Simulation summary

Q: What does r²SCAN give for rhombohedral Bi$_{3}$ScS$_{6}$ [R$\bar{3}$]?
A: The average high-frequency dielectric constant is 9.299 and the long-wavelength index of refraction (isotropic average) is 3.050.

Q: What does PBEsol give for Cu3InTiSe4 [P-43m] (remark: doubtful)?
A: The average high-frequency dielectric constant is 10.69 and the long-wavelength index of refraction (isotropic average) is 3.269.

Task: estimate the r²SCAN result for Pb2TeO5 [C2/m].
Answer: average high-frequency dielectric constant 4.444 and long-wavelength index of refraction (isotropic average) 2.108

Q: What does PBEsol give for orthorhombic InAlCdO$_{4}$ [Imma]?
A: The average high-frequency dielectric constant is 4.471 and the long-wavelength index of refraction (isotropic average) is 2.115.

Task: estimate the PBEsol result for Y2C3N6 [C2/m].
Answer: average high-frequency dielectric constant 4.658 and long-wavelength index of refraction (isotropic average) 2.158

Task: estimate the PBEsol result for CaZrAs2O8 [C2/m].
Answer: average high-frequency dielectric constant 3.482 and long-wavelength index of refraction (isotropic average) 1.866

Q: What does PBEsol give for monoclinic GaAl$_{2}$Li$_{3}$O$_{6}$ [C2/m]?
A: The average high-frequency dielectric constant is 3.317 and the long-wavelength index of refraction (isotropic average) is 1.821.

Q: What does SOGGA give for tetragonal Ga$_{2}$AgNaSe$_{4}$ [I$\bar{4}$] (remark: doubtful)?
A: The average high-frequency dielectric constant is 7.372 and the long-wavelength index of refraction (isotropic average) is 2.715.

Task: estimate the PBEsol result for Rb3RhCl2F4 [C2/m].
Answer: average high-frequency dielectric constant 2.397 and long-wavelength index of refraction (isotropic average) 1.548

Q: What does r²SCAN give for rhombohedral BiCa$_{2}$SbO$_{6}$ [R$\bar{3}$]?
A: The average high-frequency dielectric constant is 4.508 and the long-wavelength index of refraction (isotropic average) is 2.123.

Q: What does PBEsol give for Ag3HfF7 [Cm]?
A: The average high-frequency dielectric constant is 3.243 and the long-wavelength index of refraction (isotropic average) is 1.801.

Task: estimate the PBEsol result for tetragonal SnMgN$_{2}$ [I$\bar{4}$2d] (remark: doubtful).
Answer: average high-frequency dielectric constant 6.412 and long-wavelength index of refraction (isotropic average) 2.532

Task: estimate the PBEsol result for K₄ZnAsP [R3m, no. 160] (remark: doubtful).
Answer: average high-frequency dielectric constant 4.922 and long-wavelength index of refraction (isotropic average) 2.219

Task: estimate the PBEsol result for triclinic Lu$_{3}$La$_{5}$Si$_{8}$O$_{28}$ [P1].
Answer: average high-frequency dielectric constant 3.618 and long-wavelength index of refraction (isotropic average) 1.902

Q: What does PBEsol give for trigonal Ag$_{3}$ScY$_{2}$S$_{6}$ [P31m]?
A: The average high-frequency dielectric constant is 7.945 and the long-wavelength index of refraction (isotropic average) is 2.819.

Q: What does PBEsol give for trigonal Zn$_{3}$SiGe$_{2}$C$_{3}$S$_{3}$ [P31m]?
A: The average high-frequency dielectric constant is 8.175 and the long-wavelength index of refraction (isotropic average) is 2.859.

Q: What does r²SCAN give for rhombohedral Sn$_{2}$Ge$_{3}$Te$_{5}$ [R3m] (remark: doubtful)?
A: The average high-frequency dielectric constant is 38.57 and the long-wavelength index of refraction (isotropic average) is 6.210.

Q: What does PBEsol give for rhombohedral Mg$_{2}$AlSbO$_{6}$ [R3]?
A: The average high-frequency dielectric constant is 3.648, the long-wavelength index of refraction (isotropic average) is 1.910 and the linear birefringence (e-ray index minus o-ray index) is 0.005.

Q: What does N12 give for monoclinic AuBO$_{2}$ [C2/c]?
A: The average high-frequency dielectric constant is 3.806 and the long-wavelength index of refraction (isotropic average) is 1.951.

Task: estimate the LDA result for orthorhombic BiSc$_{2}$SbO$_{8}$ [Cmmm] (remark: doubtful).
Answer: average high-frequency dielectric constant 5.362 and long-wavelength index of refraction (isotropic average) 2.316

Q: What does PBEsol give for CuAgAl2S2Te2 [P1] (remark: doubtful)?
A: The average high-frequency dielectric constant is 8.384 and the long-wavelength index of refraction (isotropic average) is 2.896.

Task: estimate the PBEsol result for tetragonal K$_{2}$RbOCl [P4/mbm] (remark: doubtful).
Answer: average high-frequency dielectric constant 2.919 and long-wavelength index of refraction (isotropic average) 1.708

Task: estimate the PBEsol result for orthorhombic NaB$_{6}$C [Amm2].
Answer: average high-frequency dielectric constant 7.114 and long-wavelength index of refraction (isotropic average) 2.667

Task: estimate the PBEsol result for orthorhombic MgCa$_{3}$S$_{3}$O [Amm2].
Answer: average high-frequency dielectric constant 4.646 and long-wavelength index of refraction (isotropic average) 2.155

Task: estimate the PBEsol result for rhombohedral Mg$_{2}$GeO$_{4}$ [R$\bar{3}$].
Answer: average high-frequency dielectric constant 2.840, long-wavelength index of refraction (isotropic average) 1.685 and linear birefringence (e-ray index minus o-ray index) 0.020
In the lab, Mg2GeO4 (spinel, Fd-3m) shows a refractive index of 1.768 (at 589 nm).

Task: estimate the LDA result for cubic K$_{4}$I$_{3}$Cl [Pm$\bar{3}$m].
Answer: average high-frequency dielectric constant 2.953, long-wavelength index of refraction (isotropic average) 1.718 and linear birefringence (e-ray index minus o-ray index) 0.000

Task: estimate the PBEsol result for tetragonal Rb$_{2}$AsOF$_{5}$ [I4mm].
Answer: average high-frequency dielectric constant 2.139, long-wavelength index of refraction (isotropic average) 1.463 and linear birefringence (e-ray index minus o-ray index) 0.014

Task: estimate the PBEsol result for Zn4SiGe3O12 [P-1].
Answer: average high-frequency dielectric constant 4.639 and long-wavelength index of refraction (isotropic average) 2.154

Task: estimate the PBEsol result for lithiotantite (Ta$_{3}$LiO$_{8}$).
Answer: average high-frequency dielectric constant 5.133 and long-wavelength index of refraction (isotropic average) 2.266

Task: estimate the PBEsol result for tetragonal WMgO$_{4}$ [I4$_{1}$/a].
Answer: average high-frequency dielectric constant 4.434, long-wavelength index of refraction (isotropic average) 2.106 and linear birefringence (e-ray index minus o-ray index) 0.036
Experiment gives WMgO4 (P2/c) a refractive index of 1.988 (at 633 nm, least principal value, prism coupler).

Task: estimate the GAM result for tetragonal ZnAgPS$_{4}$ [I$\bar{4}$].
Answer: average high-frequency dielectric constant 5.222, long-wavelength index of refraction (isotropic average) 2.285 and linear birefringence (e-ray index minus o-ray index) 0.020

Task: estimate the PBEsol result for monoclinic Ba$_{2}$CP$_{2}$Br$_{2}$ [C2/m].
Answer: average high-frequency dielectric constant 4.867 and long-wavelength index of refraction (isotropic average) 2.206